We ran DFT-r2SCAN on Sn_Sb in Al8PAs6Sb (space group Pmm2) (sublattice concentration 1/4) (remark: doubtful) and found that its substitutional energy is 1.85 eV.
When K3PdH5 (space group P4/mbm) is calculated with HISS, the theoretical largest eigenvalue gap in the neighborhood of the Fermi level is 4.668 eV and the theoretical HOMO-LUMO gap is 4.668 eV.
When CsScUSe5 (space group Cmcm) is calculated with OFR2, the near-Fermi-level density of states (DOS, window half-width ≈ 0.4 eV) is 0.467 states/eV per atom, the spin polarisation of the electronic states near the Fermi level is 97.97 % and the largest atomic spin magnetic moment is 2.010 μ_B.
We ran PBEsol+SOC on the (110) surface of VPd (space group P4/mmm) (7.5 Å film) and found that its surface energy per unit area is 2.54 J/m2.
When the (110) triclinic CuWO4 surface (3.4 Å thin film) is calculated with HISS (remark: not the ground state; doubtful: this k-mesh is coarse for a metal), the electron affinity is 4.65 eV.
When the (11-20) MgCd4Se2Te3 surface (space group R3m) (4.5 Å thin film) is calculated with DFT (LDA), the surface energy per unit area is 0.38 J/m2.
We ran vdW-DF3-opt2 on the (010) surface of ZrPdSn (space group Pnma) (9.0 Å film) and found that its near-Fermi-level density of states (DOS, window half-width ≈ 0.2 eV) is 0.845 states/eV per atom.
When a 2D sheet of Pb2CdI6 (space group P-31m) (layer count 1) is calculated with PBEsol+D3(BJ), the electron affinity is 3.80 eV.
We ran AK13 on Ni substituting for Zn in zinc-blende ZnSe (space group F-43m) (25% Ni) and found that its net magnetic moment of the simulation cell (spin only) is 2 μ_B and its largest atomic spin magnetic moment is 1.308 μ_B.
We ran DFT-HSE06 on the (100) surface of LaPd5Ag2 (space group I4/mmm) (10.4 Å film) (remark: doubtful: it includes the strain energy of another functional's geometry) and found that its surface energy per unit area is 1.18 J/m2.
We ran PBE0 on Sn_Bi in KBiO2 (space group C2/c) (sublattice concentration 1/8) and found that its theoretical largest eigenvalue gap in the neighborhood of the Fermi level is 2.294 eV, its theoretical HOMO-LUMO gap is 2.294 eV, its net magnetic moment of the simulation cell (spin only) is 1 μ_B and its largest atomic spin magnetic moment is 0.126 μ_B.
We ran MACE-MPA-0 (machine-learned potential) on Zr2CoNiBi2 (space group P-4m2) and found that its atomic volume is 20.2 Å³ per atom.
We ran HSE06+D3(BJ) on Al2In13Ga9Se24 (space group P31m) (pair in the close arrangement) (remark: doubtful: it includes the strain energy of another functional's geometry) and found that its pair binding energy (negative = bound) is 0.178 eV.
We ran DFT-r2SCAN on HfZr2SiC4 (space group P3m1) and found that its ΔHf is -0.28 eV/atom.
We ran DFT-r2SCAN on the (110) Mg4HfAg5 surface (space group P4/mmm) (9.0 Å thin film) and found that its vacuum work function is 4.00 eV.
We ran DFT-PBEsol on the (0001) surface of Fe3As (space group P63/mmc) (6.3 Å film) and found that its theoretical electronic band gap is 0.00 eV.
When BaScAuS3 (space group Cmcm) is calculated with DFT-PBEsol, the conduction-band effective mass is 0.97 m₀.
We ran DFT-HSE06 on Hf2RuSi2 (space group P4/mbm) and found that its near-Fermi-level density of states (DOS, window half-width ≈ 0.4 eV) is 0.285 states/eV per atom.
We ran DFT-HSE06 on the (010) Ga3Al2P4Sb surface (space group Cm) (3.9 Å thin film) and found that its theoretical min. direct gap is 2.613 eV.
We ran DFT-r2SCAN on Cd2Zn2STe3 (space group Pm) and found that its lattice parameter along the a axis is 7.142 Å, its unit cell dimension b is 4.351 Å and its c-axis lattice parameter is 7.536 Å.
When a sheet of NiBi2F8 (space group C2/m) (1 layer) is calculated with BEEF-vdW (remark: not the ground state), the magnetic moment is 0.18 μB/atom.
We ran DFT-PBEsol on Mo_Ta in Ta2AlC MAX phase (space group P63/mmc) (sublattice concentration 1/16) and found that its near-Fermi-level density of states (DOS, window half-width ≈ 0.4 eV) is 0.328 states/eV per atom.
We ran vdW-DF on khatyrkite (Al2Cu) and found that its atomic volume is 15.8 Å³ per atom. When it is measured, the volume is 14.96 Å³/atom (diffraction).
We ran DFT-PBEsol on ordered Ga2Te2.5Se0.5 (space group P1) (remark: doubtful) and found that its conduction-band effective mass is 0.21 m₀.